DFT results

Q: What does DFT (r2SCAN) give for cubic BaKAs (space group #216)?
A: The average electron effective mass is 0.25 mₑ.

Task: estimate the DFT-PBEsol result for TiMnIrCu (space group P42/mmc).
Answer: volume per atom 13.1 A^3/atom

Task: estimate the hybrid DFT (HSE06) result for hexagonal Sb₃S₄ (space group #176).
Answer: volume per atom 24.8 A^3/atom

Task: estimate the DFT-PBEsol result for Au5Ni4 (space group C2/m) (spins ferromagnetic).
Answer: formation enthalpy 0.10 eV per atom

Q: What does DFT-PBEsol give for tetragonal In₅AgAu₃ (space group #119)?
A: The volume per atom is 22.6 A^3/atom.

Task: estimate the MACE-MPA-0 (machine-learned potential) result for cubic VS₂ (vanadium(IV) sulfide) (space group #227).
Answer: formation enthalpy -0.79 eV per atom

Q: What does DFT (r2SCAN) give for tetragonal AlWTa₂ (space group #123)?
A: The near-Fermi-level density of states (DOS, window half-width ≈ 0.2 eV) is 0.492 states/eV per atom, the average band velocity magnitude at EF is 3.838 10⁵ m/s, the Hill-averaged shear modulus GH is 94.27 GPa, the modulus of elasticity (Hill average) is 245.8 GPa, the second-order elastic constant C11 is 291.0 GPa and the second-order elastic constant C12 is 179.4 GPa.

Q: What does DFT-PBEsol give for orthorhombic Pb₂CSn (space group #40) ((001) plane strained biaxially by +1.5%)?
A: The near-Fermi-level density of states (DOS, window half-width ≈ 0.2 eV) is 0.342 states/eV per atom, the E_strain is 3.199 meV atom⁻¹ and the average of the two in-plane principal stresses (tension taken as positive) is 1.474 GPa.

Measurements on V2MgO4 (I41/amd) find an ordered moment of 0.7 μB (for V, neutron diffraction).
Q: What does DFT-PBEsol give for tetragonal V₂MgO₄ (space group #141)?
A: The largest local magnetic moment (spin contribution) is 1.548 Bohr magnetons.

Task: estimate the DFT (r2SCAN) result for rhombohedral InHgPS (space group #160).
Answer: volume per atom 25.9 A^3/atom

Task: estimate the hybrid DFT (HSE06) result for trigonal Ge₃S₂Te₄ (space group #156) (at a pressure of 1 GPa).
Answer: calculated electronic band gap 0.00 eV

Q: What does DFT-PBEsol give for orthorhombic Ti₂HfC₄ (space group #71)?
A: The Debye temperature derived from elastic moduli is 637.8 K.

Task: estimate the PET-OMat-S (machine-learned potential) result for monoclinic HFeOSe (space group #6) ((010) plane strained biaxially by -2%) (remark: doubtful: it relaxed to a cell whose proportions differ from the given one's by over 8%).
Answer: volume per atom 14.8 A^3/atom

Q: What does hybrid DFT (HSE06) give for rhombohedral Zn₃Be₂S₃Te₂ (space group #160) (+5.4% shear, axes [0001] and [11̄00])?
A: The calculated lowest direct bandgap is 1.479 eV, the orientationally averaged effective hole mass (harmonic average) is 0.311 mₑ, the E_strain is 5.513 meV atom⁻¹ and the shear stress is 1.553 GPa.

Task: estimate the rVV10 result for trigonal RhC₆N₆H₃ (space group #162) ((0001) plane strained biaxially by -1.2%).
Answer: calculated electronic band gap 5.07 eV

Task: estimate the hybrid DFT (HSE06) result for rhombohedral CaSb₂RuO₆ (space group #146) (remark: doubtful).
Answer: largest local magnetic moment (spin contribution) 1.343 Bohr magnetons

Q: What does r2SCAN+D3(BJ) give for C4Br2F6Te (space group C2/c) (on the lattice of C4Cl2F6Te)?
A: The orientationally averaged effective hole mass (harmonic average) is 1.987 mₑ.

Task: estimate the DFT-PBEsol result for hexagonal ZnCsP (space group #187) (remark: doubtful).
Answer: low-frequency dielectric constant 12.7

Task: estimate the DFT-PBEsol result for cubic ordered HgS₀.₂₅Te₀.₇₅ (space group #215).
Answer: volume per atom 32.2 A^3/atom

Q: What does DFT (r2SCAN) give for V2MoO6 (space group P-31m) (+1.2% biaxial strain in the (0001) plane)?
A: The out-of-plane strain ε⊥ for the (0001) orientation is -1.331 %.

Q: What does SCAN+rVV10 give for tetragonal Ni₉CoFe₂ (space group #123)?
A: The total magnetic moment per atom is 1.21 μ_B/atom.

Task: estimate the DFT-PBEsol result for rhombohedral CdPbTe₂ (space group #160).
Answer: volume per atom 39.6 A^3/atom

Q: What does MGGAC give for tetragonal FeGeAl (space group #107)?
A: The near-Fermi-level density of states (DOS, window half-width ≈ 0.2 eV) is 0.182 states/eV per atom, the average band velocity magnitude at EF is 5.583 10⁵ m/s, the DOS spin polarization near EF is 100 % and the largest local magnetic moment (spin contribution) is 1.337 Bohr magnetons.

Q: What does DFT-PBEsol give for orthorhombic PtHfGe (space group #62) (cell parameters taken from WPtGe)?
A: The Debye temperature derived from elastic moduli is 334.7 K.

Task: estimate the MACE-MPA-0 (machine-learned potential) result for Nd2MnIr4As3 (space group P-4m2).
Answer: second-order elastic constant C44 48.77 GPa, ν (Hill average) 0.356, longitudinal sound velocity vl (polycrystalline) 4.136 km s⁻¹, polycrystalline transverse sound velocity 1.958 km s⁻¹ and Debye temperature derived from elastic moduli 248.9 K

Task: estimate the LAK result for monoclinic VTi₃B₄ (space group #8) (-0.75% [100] uniaxial strain).
Answer: near-Fermi-level density of states (DOS, window half-width ≈ 0.2 eV) 0.436 states/eV per atom

Task: estimate the HSE06+BSE result for cubic AgBC₄N₄ (silver tetracyanoborate) (space group #215) (-0.8% [001] uniaxial strain).
Answer: lowest direct exciton binding energy 1.932 eV, excitation energy of the lowest-lying bright excitonic state 4.317 eV and real part of the complex refractive index at 589 nm with excitonic effects 1.712

Q: What does optB88-vdW give for monoclinic C₂₄H₂₈N₂O₄ (space group #15) (at a pressure of 1 GPa)?
A: The average electron effective mass is 1.62 mₑ.

Q: What does DFT-PBEsol give for tetragonal Ag₃PtSc₄ (space group #123)?
A: The incompressibility is 104 GPa.

Task: estimate the DFT-PBEsol result for Zr4HfSiN2 (space group P-6m2).
Answer: incompressibility 157 GPa

As measured, unstrained CdTe (F-43m) has a hole mass of 0.72 mₑ (of the heavy hole).
Task: estimate the GLLB-SC result for wurtzite cadmium(II) telluride (space group #186) ((101̄0) plane strained biaxially by +1.6%).
Answer: orientationally averaged effective hole mass (harmonic average) 0.230 mₑ

Q: What does DFT (LDA) give for monoclinic ordered HgS₀.₆Se₀.₄ (space group #8) (+2.4% [010] uniaxial strain)?
A: The calculated electronic band gap is 0.00 eV.